Calculated properties

[GGA-PBE] δ3-molybdenum mononitride, +2% [0001] uniaxial strain: cell volume per atom = 10.2 Å³ per atom; vs measured: unstrained MoN (P63mc): volume 10.01 Å³/atom (diffraction)
[RPBE] Ga₂AsSb (space group Pmn2₁, No. 31) (remark: doubtful: the gap is so narrow that the bands may be crossed or inverted): calculated E_g (direct) = 0.047 eV; vs measured: GaAs0.5Sb0.5 (alloy, F-43m): band gap 0.81 eV
[GGA-PBEsol] GaScO₃ (space group R3̄, No. 148), +0.75% [112̄0] uniaxial strain: average strain perpendicular to the loading direction = -0.260 %
[GGA-PBEsol] Ir₄Ga₃Si (space group Im3̄m, No. 229): N(E) within ~0.2 eV of E_F = 0.699 states/eV per atom
[GGA-PBE] ZrS2, sheet, -2% biaxial strain in its plane (remark: without LO-TO splitting): highest-frequency Γ mode without LO–TO splitting = 349 1/cm
[MACE-MPA-0 (machine-learned potential)] cubic zinc telluride, (001) biaxial strain, ε_∥ = +2.25%, ε_⊥ = 0: energy relative to the unstrained structure = 8.938 meV per atom, mean in-plane stress (negative in compression) = 2.014 GPa
[PBEsol+SOC] ZrTi₂N₃ (space group Immm, No. 71) (remark: doubtful: it includes the strain energy of another functional's geometry): heat of formation = -1.86 eV per atom
[GGA-PBE] Al₆ScInN₈ (space group R3̄m, No. 166): calculated E_g (direct) = 2.187 eV